PET-MAD-S 1.6+D3(BJ) (machine-learned potential) gives the (010) surface plane of InGaPSb (space group No. 8) (10.6 Å thick) a surface energy of 0.65 J/m2.
PET-OMat-S (machine-learned potential) predicts that Pd incorporated on the Pt sublattice (site 2 of 2) in La3IrPt2 (space group No. 12) (substitution level 1/12) has a substitutional energy of 0.69 eV.
Experiment gives KAg3Te2 (C2/m) a = 17.43, b = 4.587, c = 9.044 Å (published crystal structure, on the paper's own axes). DFT (r2SCAN) gives KAg3Te2 (space group No. 12) an a-axis length of 17.47 Å, a b lattice parameter of 4.578 Å, a length of lattice vector c of 9.186 Å, a crystal density of 6.109 g cm⁻³, a mean nearest-neighbour distance of 2.917 Å and a β (conventional cell) of 113.9 deg.
DFT (LDA) gives Bi incorporated on the Se sublattice (next to 5 Ag and 1 Te) in Ag4TeSe5 (space group No. 87) (substitution level 1/15) (remark: doubtful: it includes the strain energy of another functional's geometry) a substitutional energy of 0.60 eV.
hybrid DFT (HSE06) gives a neutral In antisite on the Y site (next to 2 In and 4 Se) in Y5InSe4 (space group No. 87) (30-atom cell, chemical potentials of the pure elements) (remark: doubtful: it includes the strain energy of another functional's geometry) an E_form of 2.49 eV.
Experimentally, Lu2O3 (Ia-3) has an electron affinity of 2 eV. hybrid DFT (HSE06) gives the (0001) surface of Lu2O3 (space group R-3c) (9.8 Å film) an electron affinity χ of 1.04 eV.
hybrid DFT (HSE06) gives the (11-20) surface plane of Pd2AsTe (space group No. 187) (7.9 Å thick) a work function Φ of 4.92 eV.
DFT (LDA) gives Ti incorporated on the Hf sublattice in AlB2-type HfB2 (substitution level 1/8) a N(E) within ~0.4 eV of EF of 0.106 states/eV per atom.